Calculated properties

Calculations on LuSi (Cmcm) with revPBE yield a formation energy from the elements of -0.76 eV atom⁻¹.

Calculations on the calcium germanide Ca2Ge (Pnma, #62) with B3LYP yield a formation energy from the elements of -0.74 eV atom⁻¹.

In the lab, NbB2 (P6/mmm) shows a formation enthalpy of -59 kcal/mol (298 K). Calculations on AlB2-type NbB2 with revPBE yield a formation energy from the elements of -0.72 eV atom⁻¹.

As measured, ScF3 (Pm-3m) has a formation enthalpy of -1629.2 kJ/mol (298 K). With r²SCANh, we obtain for the scandium fluoride ScF3 (Pm-3m, #221) a formation energy from the elements of -4.32 eV atom⁻¹.

Calculations on vacancy-ordered double perovskite Cs2TeI6 with r²SCAN-L yield a formation energy from the elements of -0.91 eV atom⁻¹.

Measurements on Fe5Y3O12 (Ia-3d) find a formation enthalpy of -4980 kJ/mol (cubic garnet, powder, 298 K, oxide melt drop solution calorimetry). With PBEsol, we obtain for Fe5Y3O12 garnet a formation energy from the elements of -2.21 eV atom⁻¹.

In the lab, LaSi2 (I41/amd) shows a formation enthalpy of -183 kJ/mol (298 K). Calculations on α-ThSi2-type LaSi2 (I41/amd) with r2SCAN yield a formation energy from the elements of -0.70 eV atom⁻¹.

Experimentally, MnCo2Ge (Fm-3m) has a formation enthalpy of -126.4 kJ/mol (powder, 298 K, high-temperature direct synthesis calorimetry). With HSE06, we obtain for Heusler MnCo2Ge a formation energy from the elements of -0.19 eV atom⁻¹.